Calculations on ordered Cu3Sn0.5Si0.5 (Pmm2, orthorhombic) with PET-OMAD-S (machine-learned potential) yield a mean atomic volume of 12.7 A^3/atom.

With GGA-PBEsol, we obtain for NiAg2Al3 (P4/mmm, tetragonal) (-1.5% biaxial strain parallel to (001)) a mean atomic volume of 14.6 A^3/atom.

Calculations on ordered CdSe0.25Te0.75 (P3m1, trigonal) (+1% biaxial strain parallel to (0001)) with MACE-MPA-0 (machine-learned potential) yield a mean atomic volume of 35.7 A^3/atom.

Calculations on ScAlCO (R3m, rhombohedral) (external pressure of 20 GPa) with PET-MAD-S 1.6 (machine-learned potential) yield a mean atomic volume of 11.8 A^3/atom. As measured, ScAlCO (R-3m) at ambient pressure has a volume of 11.55 Å³/atom (293 K, diffraction).

Calculations on InGaSe2Te (R3m, rhombohedral) (external pressure of 2 GPa) with PBE+D3(BJ) yield a mean atomic volume of 23.5 A^3/atom.

Calculations on MgSiN2 (R3m, rhombohedral) with GGA-PBE yield a mean atomic volume of 11.1 A^3/atom.

Calculations on FeCo2CSn (P4/mmm, tetragonal) (+1.5% biaxial strain parallel to (001)) with PET-OMat-S (machine-learned potential) yield a mean atomic volume of 11.5 A^3/atom.

With GGA-PBEsol, we obtain for zinc blende CdSe a mean atomic volume of 28.2 A^3/atom. Experimentally, CdSe (P63mc) has a volume of 28.05 Å³/atom (diffraction).

Calculations on CsAg3O2 (P-3m1, trigonal) with GGA-PBE yield a mean atomic volume of 27.7 A^3/atom.

With SevenNet-0 (machine-learned potential), we obtain for ordered Mg0.5Zn0.5O (P3m1, trigonal) (ordered P3m1 structure with 17% unlike-atom pairs) a mean atomic volume of 12.3 A^3/atom.

Calculations on InAuPdSb (F-43m) with DFT-LDA yield a mean atomic volume of 19.3 A^3/atom.

Calculations on Ni3Ag3Sn2 (Pmm2, orthorhombic) (+1% biaxial strain parallel to (010)) with GGA-PBEsol yield a mean atomic volume of 15.4 A^3/atom.